r2SCAN0 predicts that tetragonal KN3 has a theoretical Eg^dir of 6.62 eV.
When Cu3N (Pm-3m) is measured, the smallest direct gap is 2.22 eV (film, deposited at N2 flow ratio 0.7, 5.0 Pa, Tauc plot). DD-RSH-CAM with spin-orbit coupling gives Cu3N (Pm-3m, cubic) (geometry optimized with r2SCAN) a theoretical Eg^dir of 2.07 eV.
r2SCAN0 gives Cd4P2I3 (Pbca) a theoretical Eg^dir of 3.30 eV.
hybrid DFT (HSE06) gives alpha-P4S3 a theoretical Eg^dir of 3.78 eV.
revPBE predicts that wolframite-type MnMoO4 (P2/c) has a theoretical Eg^dir of 1.07 eV.
BLYP predicts that Ba2BiInSe5 (Cmc21, orthorhombic) has a theoretical Eg^dir of 1.13 eV.
Measurements on PbCu2O2 (C2/c) find a band gap of 1.7 eV (powder, optical measurement). DD-r2SCANH with spin-orbit coupling predicts that PbCu2O2 (C2/c, monoclinic) (geometry optimized with r2SCAN) has a theoretical Eg^dir of 1.65 eV.
As measured, In4Se3 (Pnnm) has a band gap of 0.62 eV (optical measurement). B3LYP gives In4Se3 (Pnnm, orthorhombic) (remark: it relaxed far from the starting structure) a theoretical Eg^dir of 1.40 eV.
r2SCAN0 gives Na2SO3 (P-3, trigonal) a theoretical Eg^dir of 7.85 eV.
DD-r2SCANH gives TbInO3 (P63cm, hexagonal) (geometry optimized with r2SCAN) (remark: 4f levels left out) a theoretical Eg^dir of 4.74 eV.
DD-r2SCANH with spin-orbit coupling predicts that CsCu2I3 (Cmcm, orthorhombic) (geometry: r2SCAN-rVV10) has a theoretical Eg^dir of 4.04 eV.
DD-r2SCANH with spin-orbit coupling gives wurtzite-derived Zn2PN3 (geometry optimized with r2SCAN) a theoretical Eg^dir of 5.56 eV.
In the lab, IrS2 (Pnma) shows an optical gap of 0.9 eV (orthorhombic, polycrystal, p-type). DD-RSH-CAM with spin-orbit coupling gives IrS2 (Pnma, orthorhombic) (geometry optimized with r2SCAN) a theoretical Eg^dir of 1.01 eV.
As measured, TlCl (Pm-3m) has a smallest direct gap of 3.41 eV (CsCl structure, 4.2 K, X6+ to X6-). r2SCAN+D3 predicts that CsCl-type TlCl (remark: D3 may have made this false) has a theoretical Eg^dir of 2.45 eV.
DD-RSH-CAM with spin-orbit coupling gives La2MgTiO6 (P21/c, monoclinic) (geometry optimized with r2SCAN) a theoretical Eg^dir of 6.21 eV.
r2SCAN+rVV10 gives Ba2SmInSe5 (Cmc21, orthorhombic) (remark: 4f levels left out) a theoretical Eg^dir of 1.51 eV.
Measurements on EuO (Fm-3m) find a band gap of 1.1 eV (rocksalt). r2SCAN0 predicts that rock salt EuO has a theoretical Eg^dir of 1.32 eV.
CAM-B3LYP predicts that hexagonal La2O2S (geometry optimized with r2SCAN) has a theoretical Eg^dir of 7.31 eV.
PBE0 gives NiTa2O6 (P42/mnm, tetragonal) a theoretical Eg^dir of 5.28 eV.
In the lab, Sc2O3 (Ia-3) shows a band gap of 6.0 eV (approximate). hybrid DFT (HSE06) predicts that cubic Sc2O3 (Ia-3, cubic) has a theoretical Eg^dir of 5.71 eV.
HSE06+D3 gives CaCl2-type CaBr2 (Pnnm, orthorhombic) a theoretical Eg^dir of 5.87 eV.
B3LYP predicts that rhombohedral CsGeBr3 (geometry: r2SCAN-rVV10) has a theoretical Eg^dir of 2.04 eV.
LAK gives InNbO4 (P2/c, monoclinic) a theoretical Eg^dir of 3.85 eV.
Experimentally, Bi4GeTe7 (P-3m1) has a band gap of 0.21 eV (electrical resistivity). SCAN predicts that Bi4GeTe7 (P-3m1, trigonal) has a theoretical Eg^dir of 0.58 eV.
G0W0 from r2SCAN predicts that yellow-phase CsSnI3 (Pnma, orthorhombic) (geometry: r2SCAN-rVV10) has a theoretical Eg^dir of 3.46 eV.
BEEF-vdW gives NaBrO3 (P213, cubic) a theoretical Eg^dir of 4.62 eV.
When CsIO3 (R3m) is measured, the band gap is 4.2 eV (powder). r2SCAN+rVV10 gives CsIO3 (R3m, rhombohedral) a theoretical Eg^dir of 3.32 eV.
Measurements on InGaO3 (β-Ga2O3 type, C2/m) find a band gap of 3.3 eV (approximate). G0W0 from r2SCAN gives hexagonal InGaO3 (P63/mmc, hexagonal) (geometry optimized with r2SCAN) a theoretical Eg^dir of 3.94 eV.
LAK gives Ca4LaO(BO3)3 (Cm, monoclinic) a theoretical Eg^dir of 4.89 eV.
LC-ωPBE predicts that inverse spinel MgIn2S4 (Imma, orthorhombic) (geometry optimized with r2SCAN) has a theoretical Eg^dir of 6.85 eV.
revPBE gives calcite-type CoCO3 a theoretical Eg^dir of 0.80 eV.
G0W0 from PBE predicts that BaHgS2 (Pmc21, orthorhombic) (geometry: r2SCAN-rVV10) has a theoretical Eg^dir of 2.08 eV.